Computed values

Task: estimate the r²SCAN+rVV10 result for orthorhombic CrSbSe3 (chromium antimony triselenide) in Pnma, no. 62.
Answer: calculated minimum vertical gap between the valence and conduction bands 1.13 eV and calculated fundamental gap including spin–orbit effects 0.81 eV
Measurements on it find a band gap of 0.7 eV (polycrystal, resistivity against temperature).

Q: What does DFT-r2SCAN give for rhombohedral Zn5TeSe4 in R3m, no. 160?
A: The calculated minimum vertical gap between the valence and conduction bands is 0.98 eV and the calculated fundamental gap including spin–orbit effects is 0.72 eV.

Q: What does r²SCAN+rVV10 give for trigonal Mo2Se3S in P3m1, no. 156?
A: The calculated minimum vertical gap between the valence and conduction bands is 1.20 eV.

Q: What does DFT-HSE06 give for a randomly substituted solid solution of Ag3As0.5P0.5O4 in P-43n, no. 218 (remark: The cell didn't keep the structure that is given, since the atoms of one kind of site moved 0.28 Å together, so its values are those of a distorted form)?
A: The calculated minimum vertical gap between the valence and conduction bands is 1.87 eV.

Q: What does r²SCAN+rVV10 give for orthorhombic LiI·H2O in Pmma, no. 51?
A: The calculated minimum vertical gap between the valence and conduction bands is 4.40 eV and the calculated fundamental gap including spin–orbit effects is 4.11 eV.

Task: estimate the DFT-r2SCAN result for monoclinic Gd3BiO3 in C2/m, no. 12.
Answer: calculated minimum vertical gap between the valence and conduction bands 0.69 eV and calculated fundamental gap including spin–orbit effects 0.51 eV

Task: estimate the r²SCAN+rVV10 result for orthorhombic RhOF in Pmmn, no. 59.
Answer: calculated minimum vertical gap between the valence and conduction bands 0.54 eV

Task: estimate the DFT-r2SCAN result for trigonal Cs2Pt(NO3)5 in P3221, no. 154.
Answer: calculated minimum vertical gap between the valence and conduction bands 1.23 eV and calculated fundamental gap including spin–orbit effects 1.20 eV

Task: estimate the DFT-HSE06 result for a random alloy of Y1.5Dy0.5O3 in Ia-3 (remark: 4f levels left out).
Answer: calculated minimum vertical gap between the valence and conduction bands 5.68 eV and calculated Eg bowing factor 0.01 eV

Task: estimate the DFT-r2SCAN result for monoclinic La2N2Te in C2/c, no. 15.
Answer: calculated minimum vertical gap between the valence and conduction bands 1.02 eV and calculated fundamental gap including spin–orbit effects 0.87 eV

Task: estimate the r²SCAN+U result for monoclinic TiVO4 in C2/m, no. 12.
Answer: calculated minimum vertical gap between the valence and conduction bands 1.28 eV

Task: estimate the r²SCAN+U+rVV10 result for Ni2CoCl6 in C2/m.
Answer: calculated minimum vertical gap between the valence and conduction bands 3.17 eV

Task: estimate the r²SCAN+rVV10 result for rhombohedral PaNBr in R-3m, no. 166.
Answer: calculated minimum vertical gap between the valence and conduction bands 0.49 eV and calculated fundamental gap including spin–orbit effects 0.37 eV

Task: estimate the DFT-r2SCAN result for monoclinic La2GaN3 in C2/c, no. 15.
Answer: calculated minimum vertical gap between the valence and conduction bands 2.19 eV

Task: estimate the r²SCAN+rVV10 result for trigonal RhPBr2 in P3m1, no. 156.
Answer: calculated minimum vertical gap between the valence and conduction bands 1.91 eV

Q: What does r²SCAN+rVV10 give for monoclinic MoO2(NO3)2 (molybdenyl nitrate) in P21/c, no. 14?
A: The calculated minimum vertical gap between the valence and conduction bands is 3.20 eV.

Q: What does r²SCAN+rVV10 give for monoclinic CaCe2Br6 in C2/m, no. 12?
A: The calculated minimum vertical gap between the valence and conduction bands is 0.55 eV.

Q: What does DFT-r2SCAN give for monoclinic Ba(O2)3 in C2/c, no. 15?
A: The calculated minimum vertical gap between the valence and conduction bands is 0.51 eV.

Q: What does DFT-r2SCAN give for delafossite CuAlO2 in R-3m?
A: The calculated minimum vertical gap between the valence and conduction bands is 2.86 eV.

Q: What does DFT-r2SCAN give for wurtzite-stannite CZTS?
A: The calculated minimum vertical gap between the valence and conduction bands is 0.39 eV and the calculated fundamental gap including spin–orbit effects is 0.39 eV.

Task: estimate the DFT-r2SCAN result for triclinic AlVO4 (aluminum vanadate) in P-1, no. 2.
Answer: calculated minimum vertical gap between the valence and conduction bands 3.52 eV

Task: estimate the r²SCAN+rVV10 result for monoclinic C5H3Br2HgI2N in C2/c, no. 15.
Answer: calculated minimum vertical gap between the valence and conduction bands 2.85 eV and calculated fundamental gap including spin–orbit effects 2.46 eV

Task: estimate the r²SCAN+U result for Mg5Ni3O8 in R-3m.
Answer: calculated minimum vertical gap between the valence and conduction bands 4.12 eV

Task: estimate the DFT-r2SCAN result for tetragonal Sr2HfO4 in I41/acd, no. 142.
Answer: calculated minimum vertical gap between the valence and conduction bands 4.68 eV and calculated fundamental gap including spin–orbit effects 4.65 eV